## AlTe (R-3m), -0.75% biaxial strain in the (0001) plane
LDA results
computed band gap: 0.94 eV

## 2H-GaP, P = 2 GPa
evGW0@PBEsol results
computed band gap: 2.25 eV
measured: GaP (P63mc): band gap 2.19 eV (nanostructure, film, 10 K, photoluminescence excitation)

## SrH2S2 (No. 164)
rVV10 results
computed band gap: 3.20 eV

## LaCu2Sn3 (P6/mmm)
HSE06 results
computed band gap: 0.00 eV

## Fe3SnGe2 (No. 191)
rev-vdW-DF2 results
computed band gap: 0.00 eV

## BiLiRb2 (No. 63), +2% (001) biaxial strain, out-of-plane dimension fixed
PBEsol results
computed band gap: 0.31 eV

## ZnHgYLa (No. 216)
PBEsol results
computed band gap: 0.00 eV

## CaSiSeO6 (P312), on the lattice of CaGeSeO6
r2SCAN+rVV10 results
computed band gap: 3.21 eV

## Sr2AsBr (No. 166)
HSE06 results
computed band gap: 2.07 eV

## alpha-cristobalite SiO2 (No. 92)
HSE06 results
computed band gap: 7.42 eV
measured: SiO2 (quartz, P3121): band gap 9.0 eV (approximate)

## VSnHf2O8 (No. 35)
HSE06 results
computed band gap: 2.84 eV

## InGaB2P4 (Amm2)
WC results
computed band gap: 0.00 eV

## 1T-HfS2 (No. 164)
r2SCAN+D3(BJ)-ATM results
computed band gap: 1.39 eV
measured: band gap 1.96 eV (1T octahedral layered)

## SnPb2S2Te (No. 156)
HLE17 results
computed band gap: 1.02 eV

## BeCdSSe (No. 156)
MS-B86bl results
computed band gap: 2.08 eV

## Hf5BN4 (No. 87), P = 1.5 GPa
HSE06 results
computed band gap: 0.00 eV

## Sn4Ni2Pd (No. 166), P = 16 GPa
BLYP results
computed band gap: 0.00 eV

## WTi (No. 65)
r2SCAN results
computed band gap: 0.00 eV

## WVZr (No. 129), in the TiVW lattice
vdW-DF2 results
computed band gap: 0.00 eV

## Al2SSe2 (Imm2)
SCAN+rVV10 results
computed band gap: 2.63 eV

## VHf3C4 (No. 139), in the Hf3TaC4 lattice
WC results
computed band gap: 0.00 eV

## ScGe2GaSeS4 (No. 8)
mTASK results
remark: doubtful: so small a gap may close between the k-points
computed band gap: 0.04 eV

## Sc2P (No. 129), in the Sc2As lattice
HSE06 results
computed band gap: 0.00 eV

## GaLi2O2F (No. 164)
PBEsol results
computed band gap: 4.50 eV